DFT results

| formula | symmetry | system | observed | theory | remark | calculated band gap [eV] |
|---|---|---|---|---|---|---|
| LiLa2SbO6 | R-3, rhombohedral | - | - | DD-r2SCANH with spin-orbit coupling | - | 7.20 |
| PbCdF4 | P4/mmm, tetragonal | - | - | HSE06 | - | 4.57 |
| indium(I) chloride | Cmcm, orthorhombic | - | - | HSE06 | - | 1.68 |
| Co2ZnB2 | Cmmm, orthorhombic | - | - | r2SCAN+rVV10 | - | 0.00 |
| LiSrSb | Pnma, orthorhombic | - | - | HSE06 | - | 1.19 |
| RbBrF2 | R-3m, rhombohedral | - | - | r2SCAN+rVV10 | - | 3.49 |
| NaSrP | P4/nmm, tetragonal | - | - | r2SCAN+rVV10 | - | 1.47 |
| Li3Be2I7 | C2/m, monoclinic | - | - | r2SCAN+rVV10 | - | 3.93 |
| HoTiTaO6 | Pna21, orthorhombic | - | - | r²SCAN | 4f levels left out | 3.73 |
| zirconium trifluoride | P63/mcm, hexagonal | - | - | rev-vdW-DF2 | - | 0.00 |
| CoSc(BO3)2 | R-3, rhombohedral | start: r²SCAN | - | GW (G₀W₀@r2SCAN) | - | 3.44 |
| Cs2SrH4 | I4/mmm, tetragonal | - | - | DD-RSH-CAM with spin-orbit coupling | - | 5.40 |
| rock salt sodium iodide | - | - | band gap = 5.9 eV (at an uncertain temperature) | DD-RSH-CAM with spin-orbit coupling | - | 5.80 |
| AuGeSb2Se5 | P2/m, monoclinic | - | - | r2SCAN+rVV10 | - | 0.29 |
| Ca2AlVO6 | P21/c, monoclinic | - | - | r2SCANh | - | 2.75 |
| TlAgTe | F-43m, cubic | - | - | r²SCAN | - | 0.66 |